Simulation summary

Q: What does DFT-PBE give for CaErNi4 in F-43m?
A: The formation energy from the elements is -0.3 eV atom⁻¹.

Experiment gives CaMg2N2 (P-3m1) a band gap of 3.2 eV (trigonal P-3m1, powder, 300 K, diffuse reflectance).
Task: estimate the an optimally tuned hybrid result for CaMg2N2 in P-3m1, no. 164.
Answer: theoretical band gap 3.6 eV

Q: What does r²SCAN+rVV10 give for CaHgO2 in R-3m, no. 166?
A: The mean atomic volume is 17 Å³/atom.

Q: What does DFT-r2SCAN give for Cr3ReB2 in Fdd2, no. 43?
A: The density is 10.10 g/cm3, the decomposition energy (negative if stable) is 23 meV atom⁻¹, the E_coh is 5.33 eV atom⁻¹ and the density of states at the Fermi energy is 0.75 per eV per atom.

Q: What does r²SCANh give for B3 MgSe?
A: The magnetization M is 0.0 μB/atom.

Experiment gives CsAlF4 (P-62m) a volume of 16.12 Å³/atom (diffraction).
Task: estimate the DFT-PBE result for CsAlF4 in I-42m, no. 121.
Answer: mean atomic volume 25 Å³/atom

Task: estimate the DFT-r2SCAN result for LuMgBC2 in C2/m, no. 12.
Answer: density 5.91 g/cm3 and E_coh 5.82 eV atom⁻¹

Q: What does DFT-PBE give for LaMnNi4 in P6/mmm, no. 191?
A: The formation energy from the elements is -0.2 eV atom⁻¹.

Task: estimate the r²SCAN+U+rVV10 result for ZnMnCl4 in P2/m.
Answer: density 3.31 g/cm3 and decomposition energy (negative if stable) 13 meV atom⁻¹

Task: estimate the DFT-r2SCAN result for KCaP in P-6m2, no. 187 (spin-restricted).
Answer: formation energy from the elements -0.7 eV atom⁻¹

Task: estimate the DFT-r2SCAN result for Cr2AlB2 in Cmmm.
Answer: bulk modulus B_0 206 GPa

Task: estimate the DFT-r2SCAN result for LiCaRh4B4 in F222, no. 22.
Answer: formation energy from the elements -0.5 eV atom⁻¹

Q: What does DFT-PBE give for Rb2PtSb2 in Cmcm, no. 63?
A: The mean atomic volume is 37 Å³/atom.

Task: estimate the DFT-r2SCAN result for LiFeAs in I-4m2, no. 119.
Answer: density 4.61 g/cm3 and E_coh 3.33 eV atom⁻¹

In experiments on AgF2 (Pbca), the volume is 13.80 Å³/atom (diffraction).
Q: What does DFT-r2SCAN give for AgF2 in Pna2_1, no. 33?
A: The mean atomic volume is 14 Å³/atom.

In the lab, BaHgSnS4 (β, orthorhombic) shows a density of 4.96 g/cm³ (directly measured density).
Task: estimate the DFT-PBE result for BaHgSnS4 in Ama2, no. 40.
Answer: density 4.74 g/cm3, decomposition energy (negative if stable) -23 meV atom⁻¹ and E_coh 3.37 eV atom⁻¹